Simulation summary

## orthorhombic Cl2IW [Fdd2, #43]
r2SCAN+U results
theoretical band gap: 3.4 eV

## aragonite (CCaO3)
r2SCAN+rVV10 results
theoretical band gap: 4.9 eV

## tetragonal B2Nb3 [P4/mbm, #127]
r2SCAN meta-GGA results
theoretical band gap: 0.0 eV
experiment: band gap = 0 eV (metallic, no gap)

## orthorhombic Cl3Y [Pnma, #62]
r2SCAN+rVV10 results
theoretical band gap: 4.3 eV

## monoclinic GeKS4Y [P21, #4]
GW (G0W0@r2SCAN) results
theoretical band gap: 4.2 eV
experiment: band gap = 3.15 eV

## beta-FeNaO2
r2SCANh results
theoretical band gap: 4.1 eV

## (H3O)AlF4 [C2/m]
HSE06 hybrid DFT results
theoretical band gap: 9.5 eV

## orthorhombic Br5Cs3Hg [Pnma, #62]
r2SCAN+rVV10 results
theoretical band gap: 2.6 eV